AgAuB2O4 (C2) by r2SCAN+D3(BJ) → cell parameter a 6.078 Å, length of lattice vector b 8.618 Å, unit cell dimension c 4.060 Å, mass density 6.479 g/cm³, mean nearest-neighbour (NN) spacing 1.632 Å, lattice parameter β (conventional cell) 109.8 °
Cl6CsTa (C2/m) by HSE06 hybrid DFT → cell parameter a 10.72 Å, length of lattice vector b 7.759 Å, unit cell dimension c 8.359 Å, mass density 3.039 g/cm³, mean nearest-neighbour (NN) spacing 2.520 Å, lattice parameter β (conventional cell) 124.2 °
C2GaOTi4 (P-6m2) by r2SCAN meta-GGA → cell parameter a 3.027 Å, unit cell dimension c 11.85 Å, mass density 5.322 g/cm³, mean nearest-neighbour (NN) spacing 2.203 Å
CrGa2MgRh4 (P4/mmm) by r2SCAN meta-GGA → cell parameter a 4.261 Å, unit cell dimension c 6.032 Å, mass density 9.512 g/cm³, mean nearest-neighbour (NN) spacing 2.600 Å
Ce3Ni2B2N3 (I4/mmm), -1% biaxial strain in the (001) plane by r2SCAN meta-GGA → cell parameter a 3.528 Å, unit cell dimension c 20.33 Å, mass density 7.894 g/cm³, mean nearest-neighbour (NN) spacing 2.006 Å, minimum first-shell coordination distance d_min of N 1.474 Å, maximum distance from N to its first-shell neighbors 2.586 Å; vs lab value: unstrained Ce3Ni2B2N3 (I4/mmm): a = 3.57, c = 20.25 Å (295 K, X-ray powder diffraction)
Zr2RuPt3Si4 (P-4m2), at 15 GPa by r2SCAN meta-GGA → cell parameter a 3.829 Å, unit cell dimension c 10.23 Å, mass density 10.87 g/cm³, mean nearest-neighbour (NN) spacing 2.443 Å
C6H4Br2O2S (Pc), +1% biaxial strain in the (001) plane by r2SCAN+D3(BJ) → cell parameter a 4.005 Å, length of lattice vector b 11.24 Å, unit cell dimension c 9.703 Å, mass density 2.421 g/cm³, mean nearest-neighbour (NN) spacing 1.342 Å, minimum first-shell coordination distance d_min of S 1.724 Å
AsAuSr (P-6m2) by r2SCAN meta-GGA → cell parameter a 4.452 Å, unit cell dimension c 4.370 Å, mass density 7.958 g/cm³, mean nearest-neighbour (NN) spacing 2.838 Å, minimum first-shell coordination distance d_min of Au 2.570 Å, maximum distance from Au to its first-shell neighbors 2.570 Å
CaO6Pb2Ru (R-3) by r2SCAN meta-GGA → cell parameter a 5.936 Å, unit cell dimension c 13.54 Å, mass density 7.854 g/cm³, mean nearest-neighbour (NN) spacing 2.075 Å, minimum first-shell coordination distance d_min of O 1.928 Å, maximum distance from O to its first-shell neighbors 1.928 Å
PtS8SnTi2 (P2/m), biaxially strained by -1% in the (001) plane by r2SCAN+D3(BJ) → cell parameter a 6.000 Å, length of lattice vector b 3.472 Å, unit cell dimension c 11.50 Å, mass density 4.617 g/cm³, mean nearest-neighbour (NN) spacing 2.428 Å, minimum first-shell coordination distance d_min of Sn 2.504 Å
Sc2Al3SiGe (P-1) by r2SCAN meta-GGA → cell parameter a 5.222 Å, length of lattice vector b 7.530 Å, unit cell dimension c 7.531 Å, mass density 3.735 g/cm³, mean nearest-neighbour (NN) spacing 2.573 Å, minimum first-shell coordination distance d_min of Ge 2.399 Å
Ag4In3 (I4/mmm), under an applied pressure of 5 GPa by r2SCAN meta-GGA → cell parameter a 3.602 Å, unit cell dimension c 20.47 Å, mass density 9.700 g/cm³, mean nearest-neighbour (NN) spacing 2.840 Å, minimum first-shell coordination distance d_min of In 2.815 Å, maximum distance from In to its first-shell neighbors 3.091 Å
AgCu3Si2Te8Zn2 (C2), biaxially strained by +0.5% in the (010) plane by r2SCAN meta-GGA → cell parameter a 8.560 Å, length of lattice vector b 11.99 Å, unit cell dimension c 8.573 Å, mass density 5.684 g/cm³, mean nearest-neighbour (NN) spacing 2.581 Å, minimum first-shell coordination distance d_min of Cu 2.546 Å
O2Ti(B) by r2SCAN meta-GGA → cell parameter a 12.21 Å, length of lattice vector b 3.744 Å, unit cell dimension c 6.560 Å, mass density 3.699 g/cm³, mean nearest-neighbour (NN) spacing 1.856 Å, lattice parameter β (conventional cell) 107.0 °; vs lab value: a = 12.179, b = 3.741, c = 6.525 Å (powder, diffraction, on the paper's own axes), density = 3.73 g/cm³ (TiO2(B), monoclinic)
Hf3Si2 (P4/mbm) by r2SCAN meta-GGA → cell parameter a 6.999 Å, unit cell dimension c 3.661 Å, mass density 10.96 g/cm³, mean nearest-neighbour (NN) spacing 2.621 Å; vs lab value: a = 6.988, c = 3.675 Å (X-ray diffraction), density = 10.92 g/cm³ (U3Si2 type)
CoZn5Zr (P4/mmm), biaxially strained by -2.4% in the (001) plane by r2SCAN meta-GGA → cell parameter a 4.082 Å, unit cell dimension c 6.465 Å, mass density 7.354 g/cm³, mean nearest-neighbour (NN) spacing 2.529 Å, minimum first-shell coordination distance d_min of Co 2.413 Å, maximum distance from Co to its first-shell neighbors 2.413 Å
BaLaO6SrTa (Cm) by HSE06 hybrid DFT → cell parameter a 10.35 Å, length of lattice vector b 6.037 Å, unit cell dimension c 6.077 Å, mass density 6.818 g/cm³, mean nearest-neighbour (NN) spacing 2.154 Å, lattice parameter β (conventional cell) 124.7 °
C15 Co2Ta by r2SCAN meta-GGA → cell parameter a 6.756 Å, mass density 12.87 g/cm³, mean nearest-neighbour (NN) spacing 2.526 Å; vs lab value: a = 6.761 Å (C15, 298 K); Co2Ta (α, MgZn2 type, P63/mmc): density = 12.73 g/cm³ (X-ray density, X-ray diffraction)
CrSbZr (Pnma), [010] axis strained uniaxially by +0.8% by r2SCAN meta-GGA → cell parameter a 6.936 Å, length of lattice vector b 4.179 Å, unit cell dimension c 8.279 Å, mass density 7.334 g/cm³, mean nearest-neighbour (NN) spacing 2.775 Å, minimum first-shell coordination distance d_min of Cr 2.697 Å
InGa3S4 (R3m) by HSE06+D3 → cell parameter a 3.658 Å, unit cell dimension c 48.25 Å, mass density 4.029 g/cm³, mean nearest-neighbour (NN) spacing 2.380 Å
As2NbTa (Imm2), biaxially strained by +2.4% in the (001) plane by r2SCAN meta-GGA → cell parameter a 3.524 Å, length of lattice vector b 3.541 Å, unit cell dimension c 11.50 Å, mass density 9.805 g/cm³, mean nearest-neighbour (NN) spacing 2.629 Å, minimum first-shell coordination distance d_min of As 2.628 Å
AsIn6N5 (P31m) by r2SCAN meta-GGA → cell parameter a 6.354 Å, unit cell dimension c 5.936 Å, mass density 6.671 g/cm³, mean nearest-neighbour (NN) spacing 2.201 Å, minimum first-shell coordination distance d_min of As 2.564 Å, maximum distance from As to its first-shell neighbors 2.608 Å
Au3CuNi2Sn6 (P-31m) by r2SCAN meta-GGA → cell parameter a 7.194 Å, unit cell dimension c 5.319 Å, mass density 10.34 g/cm³, mean nearest-neighbour (NN) spacing 2.644 Å, minimum first-shell coordination distance d_min of Au 2.659 Å, maximum distance from Au to its first-shell neighbors 2.874 Å
C18H8N4O2 (C2/m), at 1 GPa by r2SCAN+D3(BJ) → cell parameter a 10.20 Å, length of lattice vector b 15.82 Å, unit cell dimension c 3.608 Å, mass density 1.784 g/cm³, mean nearest-neighbour (NN) spacing 1.200 Å, minimum first-shell coordination distance d_min of H 1.082 Å; vs lab value: C18H8N4O2 (C2/m): a = 10.591, b = 16.035, c = 3.802 Å (296 K, X-ray diffraction, on the paper's own axes)
As2B6Mn21 (Fm-3m) by DFT (PBE) → cell parameter a 10.55 Å
C2FeP2Ru3Sc2 (Cm) by r2SCAN meta-GGA → cell parameter a 10.97 Å, length of lattice vector b 3.568 Å, unit cell dimension c 6.766 Å, mass density 6.709 g/cm³, mean nearest-neighbour (NN) spacing 2.036 Å, lattice parameter β (conventional cell) 90.66 °
AuCu2GaS4 (Fmm2) by r2SCAN meta-GGA → cell parameter a 7.643 Å, length of lattice vector b 7.645 Å, unit cell dimension c 10.46 Å, mass density 5.675 g/cm³, mean nearest-neighbour (NN) spacing 2.294 Å
FeNbTi3 (C2/m), under an applied pressure of 8 GPa by r2SCAN meta-GGA → cell parameter a 15.49 Å, length of lattice vector b 2.954 Å, unit cell dimension c 6.622 Å, mass density 6.568 g/cm³, mean nearest-neighbour (NN) spacing 2.562 Å, minimum first-shell coordination distance d_min of Fe 2.494 Å
C18H14O2S2 (P-1), under an applied pressure of 4 GPa by r2SCAN+D3(BJ) → cell parameter a 3.504 Å, length of lattice vector b 9.472 Å, unit cell dimension c 9.947 Å, mass density 1.757 g/cm³, mean nearest-neighbour (NN) spacing 1.162 Å, minimum first-shell coordination distance d_min of S 1.715 Å
Ir3Cd7 (Im-3m) by r2SCAN meta-GGA → cell parameter a 9.442 Å, mass density 10.76 g/cm³, mean nearest-neighbour (NN) spacing 2.759 Å
CdO5Zn4 (I4/mmm), biaxially strained by +1% in the (001) plane by HSE06 hybrid DFT → cell parameter a 3.155 Å, unit cell dimension c 21.54 Å, mass density 7.030 g/cm³, mean nearest-neighbour (NN) spacing 2.087 Å, minimum first-shell coordination distance d_min of Zn 2.043 Å, maximum distance from Zn to its first-shell neighbors 2.288 Å
AsPTa (P2/c), [010] axis strained uniaxially by +0.8% by r2SCAN meta-GGA → cell parameter a 7.650 Å, length of lattice vector b 6.779 Å, unit cell dimension c 9.111 Å, mass density 9.284 g/cm³, mean nearest-neighbour (NN) spacing 2.518 Å, minimum first-shell coordination distance d_min of P 2.244 Å